We ran PET-MAD-S 1.6 (machine-learned potential) on Au3 Cu5 [Cmmm, no. 65] (P = 6 GPa) and found that its mean atomic volume is 13.4 Å³/atom. When Nb1 Si2 Ti2 [P4/mbm, no. 127] (-3% axial strain in the [110] direction) is calculated with DFT (r2SCAN) (remark: without LO-TO splitting), the highest-frequency Γ mode without LO–TO splitting is 501 cm-1. We ran PET-MAD-S 1.6 (machine-learned potential) on Ir7In [Fm-3m] and found that its heat of formation is 0.04 eV atom⁻¹. We ran PBEsol+D3(BJ) on Ag1 Al2 Au1 O4 [P-6m2, no. 187] and found that its CBM effective mass is 0.53 m_e. When BaZnO2 [Cmcm] (-1% biaxial strain in the (010) plane) is calculated with PBEsol+D3(BJ), the calculated band gap Eg is 2.40 eV. We ran HSE03 on infinite-layer LaNiO2 and found that its DOS within ~0.4 eV of EF is 0.075 states/eV per atom, its spin polarization P close to the Fermi level is 56.93 % and its largest atomic spin magnetic moment is 1.012 μB. We ran DFT (PBEsol) on C1 Ge1 Si10 [P3m1, no. 156] (+1.5% (11-20) biaxial strain, out-of-plane dimension fixed) (remark: doubtful: differences from other cells or methods may come from unequal k-meshes, smearings or other settings) and found that its lowest zone-centre optic mode frequency (negative when imaginary) is 65.08 cm-1. When AlInN2 [P-4m2] is calculated with PBEsol+D4, the mean atomic volume is 12.6 Å³/atom. We ran DFT (PBEsol) on cadmium orthosilicate [I-42d, no. 122] (lattice parameters set to Zn2SiO4 values) and found that its calculated band gap Eg is 1.67 eV. We ran HSE06+D3(BJ) on 3R-molybdenum diselenide (+2.4% (0001) biaxial strain, out-of-plane dimension fixed) and found that its calculated minimum direct band gap is 1.643 eV. When unstrained MoSe2 (P63/mmc) is measured, the smallest direct gap is 1.42 eV (bulk). When Br4 Cs1 H2 Rb1 [I422, no. 97] is calculated with PBEsol+D3, the mean atomic volume is 31.5 Å³/atom. When Al1 Pt2 Sr2 [Immm, no. 71] (lattice parameters set to Sr2Pt2Sn values) is calculated with hybrid DFT (HSE06), the DOS within ~0.2 eV of EF is 0.355 states/eV per atom. We ran hybrid DFT (HSE06) on Al1 Mo1 O4 [Cmmm, no. 65] and found that its DOS within ~0.2 eV of EF is 0.060 states/eV per atom, its shear modulus (VRH average) is 152.7 GPa, its Young's modulus E in the Hill approximation is 382.9 GPa, its Poisson's ratio (Hill) is 0.254, its isotropic aggregate VP is 9.343 km s⁻¹ and its shear sound speed (polycrystalline) is 5.362 km s⁻¹. When B4 V1 Zr2 [Immm, no. 71] (+2.4% (001) biaxial strain) is calculated with hybrid DFT (HSE06), the mean atomic volume is 11.2 Å³/atom. When Sr3STe2 [C2/m] is calculated with DFT (r2SCAN), the ε(0) is 11.0. We ran DFT (r2SCAN) on orthorhombic AgCNS [Pnnm] (-2% biaxial strain in the (001) plane) (remark: without LO-TO splitting) and found that its highest-frequency Γ mode without LO–TO splitting is 2178 cm-1. Experimentally, unstrained AgCNS (C2/c) has a highest zone-centre phonon of 2150 cm⁻¹ (powder, Raman). When Ga1 Li1 Pd1 Zr1 [F-43m, no. 216] is calculated with PET-OMAD-S (machine-learned potential), the heat of formation is -0.63 eV atom⁻¹. We ran DFT (PBEsol) on As1 Ga1 In1 P1 [R3m, no. 160] and found that its heat of formation is -0.11 eV atom⁻¹. We ran hybrid DFT (HSE06) on Ca1 Si1 Zn2 [R-3m, no. 166] and found that its calculated band gap Eg is 0.00 eV. When O6 Sc1 V3 [R3, no. 146] is calculated with SOGGA, the mean atomic volume is 10.2 Å³/atom. We ran Tersoff (force field) on C1 Si3 [P-4m2, no. 115] (+1.6% (001) biaxial strain, out-of-plane dimension fixed) (remark: doubtful: it relaxed to a cell whose proportions differ from the given one's by over 8%) and found that its energy difference ΔE with respect to the unstrained lattice is 6.022 meV atom⁻¹ and its average in-plane stress (tensile positive) is 4.111 GPa. We ran DFT (PBEsol) on Zn4S2SeTe [Pm] (+1.6% uniaxial strain along [100], other dimensions held) (remark: doubtful) and found that its ε(0) is 10.3. When Ba1 Cd2 K2 O4 [C2/m, no. 12] is calculated with MS1, the mean atomic volume is 20.4 Å³/atom. We ran r2SCAN+rVV10 on Li8 Po1 Te3 [Pm-3m, no. 221] and found that its calculated band gap Eg is 2.50 eV. We ran DFT (PBEsol) on Cl6 Hg1 Sn1 [R-3, no. 148] and found that its calculated minimum direct band gap is 1.496 eV. When LaTe2 [C2/m] (+1.5% uniaxial strain along [100]) is calculated with MACE-MPA-0 (machine-learned potential), the energy difference ΔE with respect to the unstrained lattice is 0.395 meV atom⁻¹ and the applied uniaxial stress (σ > 0 for tension) is 0.212 GPa. We ran DFT (r2SCAN) on S1 Ti3 [Cmcm, no. 63] and found that its heat of formation is -0.94 eV atom⁻¹. We ran hybrid DFT (HSE06) on Ga2 O5 Zn2 [R3m, no. 160] (remark: doubtful: it includes the strain energy of another functional's geometry) and found that its heat of formation is -1.72 eV atom⁻¹. When Ag1 Pt1 [P4/nmm, no. 129] is calculated with DFT (r2SCAN) (remark: without LO-TO splitting), the highest-frequency Γ mode without LO–TO splitting is 179 cm-1. When Al1 Au4 In1 Sc6 [I4/mmm, no. 139] is calculated with vdW-DF3-opt2, the heat of formation is -0.71 eV atom⁻¹. When Ge3 S2 Se2 Sn1 [R3m, no. 160] (-1% (0001) biaxial strain) is calculated with DFT (r2SCAN) (remark: doubtful: it relaxed to a cell whose proportions differ from the given one's by over 8%), the lowest zone-centre optic mode frequency (negative when imaginary) is 37.29 cm-1. We ran hybrid DFT (HSE06) on Ga2 Mg1 N4 Si1 [I-42m, no. 121] and found that its calculated band gap Eg is 4.21 eV.